First-principles data

Calculations on CCl2F2 (R-12) [Fdd2] with rev-vdW-DF2 yield a mean atomic volume of 19.0 Å³ per atom.
Calculations on LiY2Cu2 [P4/mbm] with PET-OMat-S (machine-learned potential) yield a mean atomic volume of 21.3 Å³ per atom.
Calculations on Ca2MnO4 (dicalcium manganate) [I4/mmm] with r²SCAN (remark: not the ground state) yield a mean atomic volume of 11.6 Å³ per atom.
With r2SCAN+D3(BJ), we obtain for C11H17NSe3 [P1] a mean atomic volume of 10.3 Å³ per atom.
Calculations on In3Al4P4Sb3 [R3m] with GGA-PBEsol yield a mean atomic volume of 25.9 Å³ per atom.
Calculations on Pt5Cu3 [Cmmm] with GGA-PBEsol yield a mean atomic volume of 13.8 Å³ per atom.
Calculations on In5AsSb4 [R-3m] (at 6 GPa) with r²SCAN yield a mean atomic volume of 25.0 Å³ per atom.
With HSE06, we obtain for NaInHfF6 [P312] (+2% biaxial strain in the (10-10) plane) a mean atomic volume of 19.6 Å³ per atom.
Calculations on Ta2Pd3Pt3 [Pmmm] with r²SCAN yield a mean atomic volume of 15.4 Å³ per atom.
Calculations on InSb3S2Te4 [Pm] with rev-vdW-DF2 yield a mean atomic volume of 29.9 Å³ per atom.
Calculations on HgB2C8N8 [P-3m1] with PET-MAD-S 1.6+D3(BJ) (machine-learned potential) yield a mean atomic volume of 16.8 Å³ per atom.
With r²SCAN, we obtain for Ba3BiO [Pm-3m] (+2% biaxial strain in the (111) plane) a mean atomic volume of 33.1 Å³ per atom.
Calculations on SrV2MoO8 [C2/m] (-0.75% biaxial strain in the (010) plane) with GGA-PBEsol yield a mean atomic volume of 14.6 Å³ per atom.
With r²SCAN, we obtain for Rb2Se5 [C2/m] a mean atomic volume of 31.7 Å³ per atom. As measured, Rb2Se5 (P212121) has a volume of 32.22 Å³/atom (diffraction).
With MACE-MPA-0 (machine-learned potential), we obtain for VGe2 (vanadium digermanide) [P6_222] (-2% biaxial strain in the (0001) plane) a mean atomic volume of 14.2 Å³ per atom.
With GGA-PBEsol, we obtain for MgZn4S3Se2 [R3m] a mean atomic volume of 21.1 Å³ per atom.
Calculations on Ta2Mo9 [C2/m] with r²SCAN yield a mean atomic volume of 16.1 Å³ per atom.
With GGA-PBEsol, we obtain for TiZr2Ru4Ge2Si2 [Immm] a mean atomic volume of 15.5 Å³ per atom.
With GGA-PBEsol, we obtain for LiLa2RuO6 [C2/m] (-2.4% biaxial strain in the (001) plane) a mean atomic volume of 11.5 Å³ per atom. Experiment gives unstrained LiLa2RuO6 (P21/c) a volume of 12.20 Å³/atom (diffraction).
Calculations on Nb4Al [Fmmm] (+1.5% uniaxial strain along [001]) with GGA-PBEsol yield a mean atomic volume of 17.2 Å³ per atom.
With r²SCAN, we obtain for chalcopyrite silver aluminium telluride (at 4.5 GPa) a mean atomic volume of 28.4 Å³ per atom. In experiments on AgAlTe2 (I-42d) at ambient pressure, the volume is 29.31 Å³/atom (diffraction).
Calculations on Cu2TiF6 [P-31m] with r²SCAN yield a mean atomic volume of 11.8 Å³ per atom.
With GGA-PBEsol, we obtain for VHfS4 [I-4] (spins alternating (110) planes) a mean atomic volume of 24.1 Å³ per atom.
With GGA-PBEsol, we obtain for Pb2MnWO6 (lead manganese tungstate) [C2/m] (spins parallel) a mean atomic volume of 12.9 Å³ per atom.